Simulation summary

* orthorhombic Ta<sub>2</sub>Zn (Fmmm): PET-MAD-S 1.6 (machine-learned potential) VRH shear modulus G 72.06 GPa, Hill Young's modulus E<sub>H</sub> 188.6 GPa, ν<sub>VRH</sub> 0.309, polycrystalline longitudinal sound velocity 4.282 km/s, S-wave velocity of the polycrystalline material 2.253 km/s, Debye temperature from elastic wave velocities 293.7 K
* tetragonal BiISr<sub>2</sub> (P4/mmm): r2SCAN meta-GGA VRH shear modulus G 17.37 GPa, Hill Young's modulus E<sub>H</sub> 43.10 GPa, C11 45.35 GPa, C12 23.92 GPa, C13 6.23 GPa, C33 88.70 GPa
* trigonal InPd<sub>6</sub>Y<sub>2</sub> (P-3m1): DFT (PBEsol) VRH shear modulus G 21.70 GPa, Hill Young's modulus E<sub>H</sub> 61.60 GPa, C11 196.6 GPa, C12 91.21 GPa, C13 104.5 GPa, C33 152.8 GPa
* rhombohedral GaY<sub>4</sub>Zn<sub>3</sub> (R-3m): PET-OMat-S (machine-learned potential) VRH shear modulus G 34.73 GPa, Hill Young's modulus E<sub>H</sub> 86.84 GPa, C11 111.4 GPa, C12 34.77 GPa, C13 27.31 GPa, C33 119.8 GPa
* SrAsP2 (P-1), on the lattice of BaAsP2: r2SCAN meta-GGA VRH shear modulus G 17.72 GPa, Hill Young's modulus E<sub>H</sub> 44.21 GPa, ν<sub>VRH</sub> 0.248, polycrystalline longitudinal sound velocity 3.842 km/s, S-wave velocity of the polycrystalline material 2.225 km/s
* tetragonal Ce<sub>2</sub>FeO<sub>4</sub> (I4/mmm): SevenNet-l3i5 (machine-learned potential) (remark: doubtful: it relaxed to a cell whose proportions differ from the given one's by over 8%) VRH shear modulus G 15.76 GPa, Hill Young's modulus E<sub>H</sub> 45.36 GPa, C11 148.1 GPa, C12 101.8 GPa, C13 107.8 GPa, C33 204.0 GPa
* trigonal O<sub>6</sub>ScTaTi (P-31c): SevenNet-0 (machine-learned potential) VRH shear modulus G 74.12 GPa, Hill Young's modulus E<sub>H</sub> 192.9 GPa, C11 304.6 GPa, C12 142.8 GPa, C13 109.2 GPa, C33 186.1 GPa
* rhombohedral Al<sub>4</sub>Pt<sub>2</sub>Ti (R-3m): SevenNet-l3i5 (machine-learned potential) VRH shear modulus G 41.56 GPa, Hill Young's modulus E<sub>H</sub> 113.6 GPa, C11 187.5 GPa, C12 121.6 GPa, C13 102.1 GPa, C33 252.9 GPa
* SC16 AsGa: DFT (PBEsol) VRH shear modulus G 44.15 GPa, Hill Young's modulus E<sub>H</sub> 108.9 GPa, C11 123.6 GPa, C12 40.47 GPa, C44 45.95 GPa, ν<sub>VRH</sub> 0.234 [expt.: AsGa (F-43m): shear modulus = 46.6 GPa, Young's modulus = 117 GPa, Poisson's ratio = 0.244 (isotropic average of measured elastic constants)]
* trigonal C<sub>8</sub>Si<sub>3</sub>TiW<sub>4</sub> (P3m1): PET-MAD-S 1.6 (machine-learned potential) VRH shear modulus G 93.16 GPa, Hill Young's modulus E<sub>H</sub> 244.5 GPa, C11 324.7 GPa, C12 124.1 GPa, C13 158.1 GPa, C33 465.6 GPa
* Ta3Ir4Ti (P4/mmm): MACE-MPA-0 (machine-learned potential) VRH shear modulus G 101.9 GPa, Hill Young's modulus E<sub>H</sub> 271.6 GPa, C11 440.7 GPa, C12 173.2 GPa, C13 187.2 GPa, C33 449.8 GPa
* tetragonal Be<sub>2</sub>P<sub>4</sub>PbSn (I-4): PET-OMAD-S (machine-learned potential) VRH shear modulus G 40.57 GPa, Hill Young's modulus E<sub>H</sub> 102.4 GPa, C11 108.4 GPa, C12 54.13 GPa, C13 52.68 GPa, C33 108.2 GPa
* monoclinic Cu<sub>3</sub>PtZn (C2/c): PET-OMat-S (machine-learned potential) VRH shear modulus G 39.31 GPa, Hill Young's modulus E<sub>H</sub> 108.3 GPa, ν<sub>VRH</sub> 0.378, polycrystalline longitudinal sound velocity 4.187 km/s, S-wave velocity of the polycrystalline material 1.855 km/s, Debye temperature from elastic wave velocities 264.3 K
* Cd4SSe2Te (P4/mmm): MACE-MPA-0 (machine-learned potential) VRH shear modulus G 22.52 GPa, Hill Young's modulus E<sub>H</sub> 58.35 GPa, C11 78.49 GPa, C12 35.17 GPa, C13 31.32 GPa, C33 75.19 GPa
* orthorhombic AlAs<sub>4</sub>In<sub>4</sub>P (Imm2): DFT (PBEsol) VRH shear modulus G 29.67 GPa, Hill Young's modulus E<sub>H</sub> 76.53 GPa, ν<sub>VRH</sub> 0.290, empirically estimated Vickers hardness 4.480 GPa, polycrystalline longitudinal sound velocity 4.419 km/s, S-wave velocity of the polycrystalline material 2.405 km/s
* tetragonal Ag<sub>2</sub>GeHgS<sub>4</sub> (I-42m): PET-OMAD-S+D3(BJ) (machine-learned potential) VRH shear modulus G 14.16 GPa, Hill Young's modulus E<sub>H</sub> 39.75 GPa, C11 78.32 GPa, C12 63.05 GPa, C13 62.60 GPa, C33 84.76 GPa
* tetragonal GeIrRhSc<sub>3</sub> (I4/mmm): PET-MAD-S 1.6 (machine-learned potential) (remark: doubtful: it relaxed to a cell whose proportions differ from the given one's by over 8%) VRH shear modulus G 26.89 GPa, Hill Young's modulus E<sub>H</sub> 75.19 GPa, C11 181.5 GPa, C12 76.36 GPa, C13 113.8 GPa, C33 135.8 GPa
* orthorhombic MgNiO<sub>2</sub> (Pmmm): rigid-ion Morse (force field) VRH shear modulus G 108.0 GPa, Hill Young's modulus E<sub>H</sub> 270.0 GPa, ν<sub>VRH</sub> 0.250, polycrystalline longitudinal sound velocity 7.969 km/s, S-wave velocity of the polycrystalline material 4.600 km/s, Debye temperature from elastic wave velocities 721.6 K
* rhombohedral GaHgSbSe (R3m): DFT (PBEsol) VRH shear modulus G 22.93 GPa, Hill Young's modulus E<sub>H</sub> 59.75 GPa, C11 82.73 GPa, C12 32.73 GPa, C13 31.33 GPa, C33 100.4 GPa
* rhombohedral Ag<sub>3</sub>Li<sub>4</sub>Rh (R-3m): PET-MAD-S 1.6 (machine-learned potential) VRH shear modulus G 17.34 GPa, Hill Young's modulus E<sub>H</sub> 47.19 GPa, C11 100.9 GPa, C12 43.71 GPa, C13 28.88 GPa, C33 104.0 GPa
* tetragonal AlS<sub>4</sub>SrV (P4/nbm): PET-OMat-S (machine-learned potential) VRH shear modulus G 13.14 GPa, Hill Young's modulus E<sub>H</sub> 34.72 GPa, C11 49.46 GPa, C12 20.16 GPa, C13 17.85 GPa, C33 87.86 GPa
* Hg2Zn2SeTe3 (P-4m2): DFT (PBEsol) VRH shear modulus G 17.84 GPa, Hill Young's modulus E<sub>H</sub> 47.67 GPa, C11 75.63 GPa, C12 28.75 GPa, C13 41.06 GPa, C33 62.27 GPa
* trigonal Al<sub>3</sub>AsGaP<sub>3</sub> (P3m1): MACE-MPA-0 (machine-learned potential) VRH shear modulus G 40.15 GPa, Hill Young's modulus E<sub>H</sub> 104.4 GPa, C11 141.5 GPa, C12 66.41 GPa, C13 48.38 GPa, C33 177.5 GPa
* orthorhombic F<sub>5</sub>GaSr (Immm): PET-MAD-S 1.6 (machine-learned potential) VRH shear modulus G 19.65 GPa, Hill Young's modulus E<sub>H</sub> 54.26 GPa, ν<sub>VRH</sub> 0.381, polycrystalline longitudinal sound velocity 5.194 km/s, S-wave velocity of the polycrystalline material 2.278 km/s, Debye temperature from elastic wave velocities 305.1 K